Computed values

- MoSi2 (P6222, #180): DFT (r2SCAN) atomic volume 13.3 Å³ per atom; vs measured: MoSi2 (I4/mmm): volume = 13.42 Å³/atom (diffraction)
- BaNb2Si4O14 (Cmm2, #35): DFT (r2SCAN) atomic volume 14.9 Å³ per atom
- LaCd2ZnP3 (Cmcm, #63): DFT-PBEsol atomic volume 22.2 Å³ per atom
- Mn4Co8AlSi3 (Pm-3m): DFT (r2SCAN) atomic volume 11.0 Å³ per atom
- Ni3PH (R-3c): DFT (r2SCAN) atomic volume 9.1 Å³ per atom
- Na3Ag2AuS3 (Cmcm, #63): DFT (r2SCAN) atomic volume 27.8 Å³ per atom
- LiBa2SrGaP2H2S (Pmm2, #25): SCAN atomic volume 20.8 Å³ per atom
- PbRh2O4 (P21/m, #11): DFT (r2SCAN) atomic volume 13.7 Å³ per atom